Simulation summary

PBEsol gives Ti₂Nb₃VN₆ (P3m1) a heat of formation of -1.42 eV atom⁻¹.
r²SCAN+SOC gives NiAs-type nickel bismuthide (uniaxial strain ε = -1% along [0001]) a mean atomic volume of 19.2 Å³ per atom.
MS2 predicts that InGa₃P₄ (R3m) (biaxially strained by +3% in the (0001) plane) has an electron effective mass of 0.17 mₑ.
Experimentally, unstrained TiN (Fm-3m) has a volume of 9.49 Å³/atom (diffraction). PBE predicts that rock-salt titanium(III) nitride (Fm-3m) (uniaxial strain ε = +2% along [001]) has a mean atomic volume of 9.7 Å³ per atom.
HSE06@PBE predicts that GeSiO₄ (Cmmm) (uniaxial strain ε = +1% along [001]) has a theoretical band gap of 4.79 eV.
PBE gives Y2InN3 (Immm) a modulus of rigidity (Hill average) of 92.46 GPa, a Hill Young's modulus EH of 231.1 GPa, a Hill-averaged Poisson ratio of 0.250, an isotropic aggregate VP of 6.556 km/s and a transverse sound velocity vt of the polycrystalline aggregate of 3.787 km/s.
PBE predicts that V4BAsP (P-62m) has a mean atomic volume of 12.7 Å³ per atom.
PBEsol predicts that TiHf₂S₃Se₃ (P3m1) (remark: doubtful: the gap is so narrow that the bands may be crossed or inverted) has a theoretical band gap of 0.06 eV.
PBE predicts that Fe₆Co (C2/m) (uniaxial strain ε = -1% along [001]) has a length of lattice vector a of 16.38 Å, a lattice parameter b of 4.030 Å, a cell length c of 2.437 Å, a density ρ of 8.175 g/cc, an average nearest-neighbour interatomic distance of 2.437 Å and a shortest Co nearest-neighbour distance of 2.437 Å.
LDA predicts that GeSi7 (Pmm2) (+4.5% shear strain between [100] and [010]) (remark: without LO-TO splitting) has a highest optical phonon frequency at Γ of 513 1/cm.
rev-vdW-DF2 predicts that SnMgS2 (P4mm) has a mean atomic volume of 24.4 Å³ per atom.
AM05 predicts that a sheet of C (-1.6% biaxial strain in its plane) has a strain energy of 18.52 meV atom⁻¹ and an average in-plane stress (tensile positive) of -7.193 N/m.
revPBE predicts that Ca₂NiMoSb₄ (P-4m2) (at 6 GPa) has a DOS near EF (about ±0.2 eV) of 0.479 states/eV per atom.
PBE gives ZrPdSi2 (Pmn21) (on the lattice of ZrNiSi2) a theoretical band gap of 0.00 eV.
PBE predicts that MoCr₂CoB₃ (Cmcm) has a mean atomic volume of 9.2 Å³ per atom.
PET-OMat-S (machine-learned potential) gives GeSi₃O₈ (P2/m) (+2% biaxial (001) strain at constant perpendicular cell length) a strain energy of 13.37 meV atom⁻¹ and a ⟨σ∥⟩ (tension positive) of 12.13 GPa.
PBE predicts that ScB₅P₆ (Amm2) (remark: doubtful: it includes the strain energy of another functional's geometry) has a heat of formation of 0.19 eV atom⁻¹.
vdW-DF2 gives Sc₈P₃I₃ (C2/m) (uniaxial strain ε = -1.5% along [001]) a DOS near EF (about ±0.4 eV) of 0.828 states/eV per atom.
SevenNet-0 (machine-learned potential) predicts that Sr₂ZrHfO₆ (P4/mmm) has a heat of formation of -3.31 eV atom⁻¹.
PBE+D3(BJ) gives VReSTe₃ (P3m1) (at 1 GPa) a mean atomic volume of 20.6 Å³ per atom.
GLLB-SC gives BaCaTi₂O₆ (P4/mmm) (at 8 GPa) an electron effective mass of 0.72 mₑ.
As measured, TaCo3 (Pm-3m) has a = 3.647 Å (α, Cu3Au type, metastable phase, X-ray diffraction) and a density of 12.25 g/cm³ (α, Cu3Au type, X-ray density, metastable phase, X-ray diffraction). PBE predicts that γ′-TaCo₃ has a length of lattice vector a of 3.631 Å, a density ρ of 12.41 g/cc and an average nearest-neighbour interatomic distance of 2.568 Å.
PBE gives Hf₂Zr₅N₇ (R-3m) (biaxially strained by -2.25% in the (0001) plane) an ε⊥ (normal to the (0001) plane) of 1.951 %.
PBEsol predicts that BaPbTi₂O₆ (Amm2) has a lowest Γ-point phonon frequency excluding acoustic modes (imaginary reported as negative) of 35.33 1/cm.
HSE06 predicts that In2Ga2AlP5 (C2) (C2 order) (remark: doubtful: it includes the strain energy of another functional's geometry) has a total-energy difference E − E(ordered Imm2) of -0.746 meV atom⁻¹.
Experimentally, Ti (P63/mmc) has a volume of 17.64 Å³/atom (diffraction). GFN1-xTB (tight binding) gives face-centered cubic titanium a mean atomic volume of 18.4 Å³ per atom.
WC gives Heusler Rh2MnSn (Fm-3m) a DOS near EF (about ±0.2 eV) of 0.481 states/eV per atom, an average Fermi velocity of 4.220 10⁵ m/s, a spin polarisation near the Fermi level of 11.07 % and a largest atomic spin magnetic moment of 3.901 μ_B.
r2SCAN gives SnSi₃C₄ (P-43m) a hole effective mass (harmonic mean over directions) of 0.570 mₑ.
PBE predicts that Ag3Na5O4 (I4/mmm) has a heat of formation of -0.85 eV atom⁻¹.
PBE predicts that Ba₂SrTi₃O₉ (P3m1) has a Debye characteristic temperature from elastic data of 390.4 K.
PBEsol gives α-dicobalt silicide a net spin moment of 0.13 μ_B/atom.
PBEsol gives AgCu₂Ga (F-43m) (lattice fixed to that of AgCu₂Al) (remark: without LO-TO splitting) a highest optical phonon frequency at Γ of 194 1/cm.